Simulation summary

[r²SCAN] FeTiN₂ (space group I4₁/amd): bulk modulus B_0 = 254 GPa
[r²SCAN] Th3GeSi4 (space group Amm2): bulk modulus B_0 = 98 GPa
[r²SCAN] MgWO4·H2O (space group P-1): bulk modulus B_0 = 57 GPa
[r2SCAN+U] Ti₂₂WO₄₈ (space group P2/m): bulk modulus B_0 = 215 GPa
[GGA-PBEsol] ordered TiGe₀.₅Si₁.₅ (space group Pmma): bulk modulus B_0 = 136 GPa
[r²SCAN] MgHfZr2N4 (space group P42/mmc): bulk modulus B_0 = 249 GPa
[r²SCAN] CuNbO₄ (space group P2/c): bulk modulus B_0 = 192 GPa
[r²SCAN] BaMg₂Al₂N₄ (space group P4/m): bulk modulus B_0 = 135 GPa
[r2SCAN+D4] 1T-MoS₂: bulk modulus B_0 = 49 GPa [experimental value: MoS2 (P63/mmc): bulk modulus 53.4 GPa (powder, energy-dispersive synchrotron XRD in a diamond anvil cell)]
[r²SCAN] Cr2GeN (space group Cmcm): bulk modulus B_0 = 150 GPa
[r²SCAN] BaY₂Zr₆N₉ (space group C2/m): bulk modulus B_0 = 206 GPa
[r²SCAN] Ba₂Gd₅Te₇ (space group I4/mmm): bulk modulus B_0 = 48 GPa
[r²SCAN] Ba₇LaMnNb₁₅O₄₈ (space group P1): bulk modulus B_0 = 106 GPa
[r²SCAN] KBaZrTaO₆ (space group F4̄3m): bulk modulus B_0 = 181 GPa
[r²SCAN] Cs₈Hf₂Zr₂Ti₁₁GeO₃₅Te (space group P1): bulk modulus B_0 = 45 GPa
[r²SCAN] C15b ZrNi₅: bulk modulus B_0 = 197 GPa
[r²SCAN] Rb₂TiO₃ (space group Cmce): bulk modulus B_0 = 35 GPa
[r2SCAN+rVV10] Na₂MgCl₄ (space group Pbam): bulk modulus B_0 = 32 GPa
[r²SCAN] thiospinel ZnCo₂S₄: bulk modulus B_0 = 117 GPa
[r2SCAN+rVV10] Cs₂(N₃)Br (space group I4/mmm): bulk modulus B_0 = 20 GPa
[r²SCAN] Hf₁₂Re₅Os₄Ag₅ (space group Cmmm): bulk modulus B_0 = 183 GPa
[r²SCAN] Ca4TiSn3O12 (space group R-3): bulk modulus B_0 = 140 GPa
[r²SCAN] CaOs₂Ge₂ (space group I4/mmm): bulk modulus B_0 = 131 GPa
[r²SCAN] Zr3Nb2MnGe3 (space group Pmmn): bulk modulus B_0 = 137 GPa
[r2SCAN+rVV10] Cs₂Co₃Ga₁₃ (space group Pmma): bulk modulus B_0 = 56 GPa
[r²SCAN] Tl₂UO₄ (space group Cmce): bulk modulus B_0 = 30 GPa
[r²SCAN] ThCr2Si2-type LaCo₂P₂: bulk modulus B_0 = 123 GPa
[r2SCAN+rVV10] Ge₃I₄Br₂ (space group C2/m): bulk modulus B_0 = 17 GPa
[r²SCAN] Mo₃NH₃ (space group P3̄m1): bulk modulus B_0 = 255 GPa
[r²SCAN] corundum-type Ti₂O₃: bulk modulus B_0 = 231 GPa [experimental value: bulk modulus 207.6 GPa (adiabatic)]
[r²SCAN] antifluorite Rh₂As: bulk modulus B_0 = 211 GPa
[r²SCAN] Si₂BAs (space group I4̄2d): bulk modulus B_0 = 113 GPa